KNbO3 (Pm-3m, no. 221)
functional: HSE06 hybrid DFT
mean atomic volume: 12.6 A^3/atom
expt.: KNbO3 (P4mm): volume 12.98 Å³/atom (diffraction)

MnN2Se2 (P-3m1, no. 164)
functional: rev-vdW-DF2
mean atomic volume: 20.6 A^3/atom

CuO2F (C222_1, no. 20)
functional: r2SCAN+D3(BJ)
mean atomic volume: 10.2 A^3/atom

HfSnS2Te2 (Imma, no. 74), (001) biaxial strain, ε = +2.4%
functional: r2SCAN meta-GGA
mean atomic volume: 28.7 A^3/atom

BaAgAl3 (I4mm, no. 107)
functional: PBEsol+U
mean atomic volume: 22.8 A^3/atom

Al7P2AsSb4 (R3m, no. 160)
functional: DFT (PBEsol)
mean atomic volume: 25.7 A^3/atom

ordered In0.25Al0.75P0.75Sb0.25 (Pmm2, no. 25)
functional: rev-vdW-DF2
mean atomic volume: 24.2 A^3/atom

V2Al (I4/mcm, no. 140)
functional: PET-OMat-S (machine-learned potential)
mean atomic volume: 14.6 A^3/atom

ordered LaPd2As1.5Sb0.5 (P-4m2, no. 115)
functional: r2SCAN meta-GGA
mean atomic volume: 20.5 A^3/atom

Co5Ge (P-3m1, no. 164), external pressure of 10 GPa
functional: MACE-MPA-0 (machine-learned potential)
mean atomic volume: 10.9 A^3/atom

Ag4Au4Al (Cm, no. 8), (001) biaxial strain, ε = +2%
functional: HSE06 hybrid DFT
mean atomic volume: 17.4 A^3/atom

NaSr2Fe2N3 (C2/c, no. 15), -1.5% strain applied along the [100] axis
functional: r2SCAN meta-GGA
mean atomic volume: 16.3 A^3/atom

CoNi3SiGe (P3m1, no. 156)
functional: DFT (PBEsol)
mean atomic volume: 10.9 A^3/atom

C6H14Fe2N4O4S2 (P-1, no. 2)
functional: rVV10
mean atomic volume: 10.7 A^3/atom
expt.: volume 11.21 Å³/atom (273 K, diffraction)

ordered Hf0.5Ti0.5WSi (Amm2, no. 38)
functional: r2SCAN meta-GGA
mean atomic volume: 15.7 A^3/atom

pyrite-type ZnO2, +3% strain applied along the [111] axis
functional: PET-MAD-S 1.6+D3(BJ) (machine-learned potential)
mean atomic volume: 9.7 A^3/atom

MoRu3Ge4 (R3)
functional: DFT (PBEsol)
mean atomic volume: 14.3 A^3/atom

Pt12AlSi3 (P4/mmm, no. 123)
functional: MACE-MPA-0 (machine-learned potential)
mean atomic volume: 14.9 A^3/atom

C4H10N4O2 (P-1, no. 2), external pressure of 1 GPa
functional: r2SCAN+rVV10
mean atomic volume: 7.6 A^3/atom
expt.: C4H10N4O2 (P-1) at ambient pressure: volume 8.77 Å³/atom (295 K, diffraction)

SrPdAs (P-6m2)
functional: AM05
mean atomic volume: 23.1 A^3/atom

Y4AuAl3 (Pmm2, no. 25)
functional: PET-OMat-S (machine-learned potential)
mean atomic volume: 24.6 A^3/atom

Cr4RhPt (F-43m, no. 216)
functional: PET-OMat-S (machine-learned potential)
mean atomic volume: 12.6 A^3/atom

W2MoTe6 (C2/m, no. 12)
functional: vdW-DF2
mean atomic volume: 29.9 A^3/atom

Sn3Ge2 (Imm2), -1% uniaxial strain along [001]
functional: GFN1-xTB (tight binding)
mean atomic volume: 28.8 A^3/atom